HfZr7C4O [R3m] was studied in MACE-MPA-0 (machine-learned potential), where its lowest zone-center optical phonon frequency (negative if imaginary) equals 116.7 cm-1.

anorpiment (As₂S₃) [P1̄] (under 0.5 GPa pressure) was studied in r²SCAN+D3(BJ), where its onset of the high-absorption region (α ≥ 10/μm) equals 2.741 eV, its reflectivity at 589 nm equals 25.98 %, its refractive index at 589 nm equals 3.079, its 589 nm extinction coefficient equals 0.005, its refractive index at 193 nm equals 1.920 and its 193 nm extinction coefficient equals 1.954. When As2S3 (amorphous) at ambient pressure is measured, the refractive index is 2.4 (fiber glass).

Within PET-OMAD-S (machine-learned potential), CaB2Se4 [I4/m] is found to have a bulk modulus B_0 of 29 GPa.

MgSr₃O₄ [Pm3̄m] was studied in MACE-MPA-0 (machine-learned potential), where its bulk modulus B_0 equals 90 GPa.

Within DFT (PBEsol), Ni₃FeBa₂P₈ [P4̄m2] is found to have a volume per atom of 17.1 A^3/atom.

ZnCd₅STe₅ [Pmm2] was studied in HSE06 hybrid DFT, where its lattice parameter a equals 4.511 Å, its lattice parameter b equals 4.511 Å, its lattice constant c equals 19.12 Å, its ρ_calc equals 5.536 g/cm³ and its mean nearest-neighbor separation equals 2.735 Å.

Within PBEsol+D3(BJ), Ga₂Si₂O₇ [C2/m] is found to have a direction-averaged hole mass m_h (harmonic mean) of 1.509 mₑ.

Within r2SCAN meta-GGA, LaLi₃As₂ [P3̄m1] is found to have a formation energy of -1.19 eV atom⁻¹.

Within DFT-LDA, SnS2 [R-3m] is found to have a bulk modulus B_0 of 40 GPa. In the lab, SnS2 (berndtite, P-3m1) shows a bulk modulus of 29 GPa (single crystal, linear P-V fit to 5 GPa, static compression).

Within HSE06 hybrid DFT, GaRu₂Mn [R3̄m] (-0.75% (101̄0) biaxial strain) is found to have a magnetic moment per atom of 0.00 μ_B/atom.

Within r2SCAN meta-GGA, Zn₄CdMgS₂Se₄ [P1] is found to have a formation energy of -0.97 eV atom⁻¹.

AgCo [R3̄m] was studied in DFT-LDA, where its magnetic moment per atom equals 0.80 μ_B/atom.

Ga₂Pt₄ScMg [Amm2] was studied in optPBE-vdW, where its calculated E_gap equals 0.00 eV.

Within PET-OMAD-S (machine-learned potential), In5AlP5As [P3m1] is found to have a volume per atom of 25.0 A^3/atom.

Al₅Mn₂Cr [I4/mmm] was studied in DFT (PBEsol), where its formation energy equals -0.16 eV atom⁻¹.

ZnCaO₂ [Pmmn] was studied in HSEsol, where its effective mass of electrons equals 0.32 mₑ.

monoclinic ZrO₂ ([100]–[010] shear strain: +6.75%) was studied in HSE06 hybrid DFT, where its calculated lowest direct bandgap equals 5.355 eV, its strain-induced change in total energy equals 21.80 meV atom⁻¹ and its shear stress equals 8.696 GPa. In the lab, unstrained ZrO2 (monoclinic, P21/c) shows a smallest direct gap of 5.3 eV (electron energy loss spectroscopy).

Hf₃PN [Cmcm] was studied in DFT (PBEsol), where its bulk modulus B_0 equals 197 GPa.

MoTiV₂S₈ [Pmm2] was studied in rVV10, where its magnetic moment per atom equals 0.09 μ_B/atom.

PbCd₂Se₂Te [P3m1] was studied in MGGAC, where its effective mass of electrons equals 0.60 mₑ.

C₅H₅N₃Te [P1̄] was studied in DD-r²SCANH, where its calculated lowest direct bandgap equals 2.932 eV.

Within PBEsol+DMFT, PdSrS₂O [Cmcm] (using the SrNiS₂O cell parameters) is found to have a calculated E_gap of 0.00 eV.

Within r²SCAN+D3(BJ), ordered Bi₂S₁.₅Te₁.₅ [Cm] (-3% (0001) biaxial strain) is found to have a lattice parameter a of 7.048 Å, a lattice parameter b of 4.069 Å, a lattice constant c of 20.59 Å, a ρ_calc of 7.444 g/cm³, a mean nearest-neighbor separation of 2.930 Å and a minimum first-shell distance around Te of 2.988 Å.

Within MACE-MPA-0 (machine-learned potential), Cu₂AgAsSe₄ [P4̄2m] is found to have a polycrystalline shear modulus in the Voigt-Reuss-Hill approximation of 6.28 GPa, a VRH-averaged elastic modulus E of 13.41 GPa, a second-order elastic constant C11 of 9.69 GPa, a second-order elastic constant C12 of 2.64 GPa, a second-order elastic constant C13 of 1.27 GPa and a second-order elastic constant C33 of 17.73 GPa.